Simulation summary

Task: estimate the PET-OMat-S (machine-learned potential) result for monoclinic Fe2Co2BC in #6 (-1.5% [100] uniaxial strain).
Answer: energy relative to the unstrained cell 0.991 meV/atom and uniaxial stress, positive in tension -2.226 GPa

Task: estimate the PBEsol result for HfW in Pm-3m (+1.6% biaxial strain in the (110) plane).
Answer: volume 18.1 Å³/atom

Task: estimate the r2SCAN result for cubic AgCu2Pb in #216 (in the AgCu2Sn lattice).
Answer: density of states within about 0.2 eV of the Fermi level 0.201 states/eV per atom and mean Fermi velocity 12.28 10⁵ m/s

Q: What does SevenNet-l3i5 (machine-learned potential) give for cubic NiAg in #221?
A: The formation energy is 0.32 eV/atom.

Task: estimate the LDA result for orthorhombic HgIn2Te4 in #42.
Answer: energy relative to the I-4 order 0.428 meV/atom

Q: What does PBE give for GaAl in R-3m (+1.5% biaxial strain in the (10-10) plane) (remark: doubtful)?
A: The lattice constant a is 2.926 Å, the lattice constant c is 14.01 Å and the strain normal to the (10-10) plane is -2.665 %.

Q: What does SCAN give for tetragonal ordered SrZr0.5Ti0.5O3 in #123 (remark: doubtful)?
A: The electron effective mass is 0.73 m_e.

Q: What does WC give for β-Sn3N4 in P63/m (remark: doubtful: the gap is so narrow that the bands may be crossed or inverted)?
A: The calculated band gap is 0.12 eV.
Experiment gives Sn3N4 (Fd-3m) a band gap of 1.6 eV (powder, soft X-ray absorption and emission spectroscopy).

Task: estimate the LDA result for monoclinic Ta6WGe7 in #12.
Answer: density of states within about 0.4 eV of the Fermi level 0.542 states/eV per atom

Task: estimate the PBEsol result for tetragonal CSi3 in #115.
Answer: volume 14.6 Å³/atom

Task: estimate the rSCAN result for La2ScTiO6 in Fm-3m.
Answer: calculated band gap 0.00 eV

Task: estimate the SevenNet-0 (machine-learned potential) result for rhombohedral Hf3Si3N8 in #146.
Answer: volume 12.0 Å³/atom

Task: estimate the r2SCAN result for fcc tantalum metal.
Answer: density of states within about 0.2 eV of the Fermi level 1.105 states/eV per atom and mean Fermi velocity 5.826 10⁵ m/s

Q: What does PBEsol give for rhombohedral SrHfC3N6 in #146 (remark: without LO-TO splitting)?
A: The highest zone-center phonon is 2090 cm-1.

Q: What does PBE give for trigonal FeCo5 in #164?
A: The density is 8.801 g/cm³, the mean distance to the nearest neighbour is 2.483 Å, the lattice constant a is 2.498 Å, the lattice constant c is 12.24 Å and the mean distance from the Co site to its 12 nearest neighbours is 2.495 Å.

Q: What does PBEsol give for HfMo2Si6 in C222?
A: The volume is 14.1 Å³/atom.

Task: estimate the PBEsol result for VNbO4 in Cmmm (spins alternating (110) planes).
Answer: magnetic moment 0.00 μB/atom

Task: estimate the LDA result for cubic CuMn4FeS8 in #216 (remark: doubtful: it includes the strain energy of another functional's geometry).
Answer: formation energy -0.79 eV/atom

Q: What does PBE give for orthorhombic Sc6Cr2In in #71?
A: The magnetic moment is 0.00 μB/atom.

Task: estimate the PBEsol result for monoclinic Cu2InScO4 in #12.
Answer: calculated smallest direct gap 1.286 eV

Q: What does PET-OMat-S (machine-learned potential) give for InGaAl2Sb4 in P1 (Cm order with 46% unlike pairs)?
A: The volume is 31.6 Å³/atom.

Q: What does PBE give for hexagonal WN (tungsten mononitride) in #194 (+1.5% [1-100] uniaxial strain)?
A: The mean transverse strain is -0.364 %.

Q: What does r2SCAN give for hcp Zn in P63/mmc?
A: The volume is 14.1 Å³/atom.
As measured, Zn (P63/mmc) has a volume of 15.21 Å³/atom (diffraction).

Task: estimate the PBE+D3(BJ) result for BaPbSn2O6 in Amm2 (-0.5% biaxial strain in the (001) plane).
Answer: electron effective mass 0.24 m_e

Task: estimate the LDA result for orthorhombic IrRuSi2 in #31.
Answer: density of states within about 0.2 eV of the Fermi level 0.336 states/eV per atom

Q: What does r2SCAN give for trigonal Ga2AlPAs2 in #156 (+1.5% (11-20) biaxial strain)?
A: The electron effective mass is 0.09 m_e.

Q: What does LDA give for cubic Ga4Sb3Bi in #215?
A: The calculated band gap is 0.00 eV.

Task: estimate the r2SCAN result for a 2D sheet of WSSe (uniaxially strained by +1.5% along a shortest lattice vector) (remark: doubtful).
Answer: ionization potential 5.28 eV

Task: estimate the PBE result for monoclinic V6O13 (hexavanadium tridecaoxide) in #12 (-1% (001) biaxial strain).
Answer: lattice constant a 11.82 Å, lattice constant b 3.643 Å, lattice constant c 10.36 Å, density 3.891 g/cm³, mean distance to the nearest neighbour 1.754 Å and shortest distance from O to its first shell of neighbours 1.642 Å
When V6O13 (C2/m) is measured, a = 11.922, b = 3.68, c = 10.138 Å (on the paper's own axes). When unstrained V6O13 (C2/m) is measured, the density is 3.92 g/cm³.

Task: estimate the PBEsol result for orthorhombic In2NP in #26 (+2% [100] uniaxial strain).
Answer: lowest optical phonon at the zone centre (negative if imaginary) 58.13 cm⁻¹

Task: estimate the PBEsol result for a 2D sheet of ordered Hf0.75Ti0.25Se2 (+1% in-plane uniaxial strain perpendicular to the shortest lattice vector, other dimensions fixed).
Answer: electron affinity 5.31 eV

Task: estimate the PBEsol result for hexagonal TiNbCo6 in #187.
Answer: lattice constant a 5.075 Å and mean distance from the Nb site to its 12 nearest neighbours 2.550 Å